{"formula": "NbMoS4", "sg": "Pmn21", "xc": "PET-MAD-S 1.6 (machine-learned potential)", "volume [Å³ per atom]": 19}
{"formula": "Hf₂SiGeO₈", "sg": "Immm, No. 71", "xc": "DFT-PBE", "volume [Å³ per atom]": 11}
{"formula": "GaIn₂P₂As", "sg": "Cm, No. 8", "xc": "DFT-r2SCAN", "volume [Å³ per atom]": 25}
{"formula": "zinc cobalt gallium nitride Zn₂CoGaN", "sg": "P4/mmm, No. 123", "xc": "PET-OMat-S (machine-learned potential)", "volume [Å³ per atom]": 13}
{"formula": "TiNiAl₂ intermetallic", "sg": "I4/mmm, No. 139", "xc": "MEAM (force field)", "remark": "doubtful: it relaxed to a cell whose proportions differ from the given one's by over 8%", "volume [Å³ per atom]": 15}
{"formula": "spinel Fe2MnO4", "sg": "Fd-3m", "xc": "DFT-PBE", "remark": "not the ground state; doubtful", "volume [Å³ per atom]": 11, "observed": "volume 10.96 Å³/atom (diffraction)"}
{"formula": "thallium indium telluride TlInTe₅", "sg": "I4̄, No. 82", "xc": "PBE+D3(BJ)", "volume [Å³ per atom]": 34}
{"formula": "L12 LaPb₃", "xc": "rSCAN", "volume [Å³ per atom]": 30, "observed": "volume 30.16 Å³/atom (diffraction)"}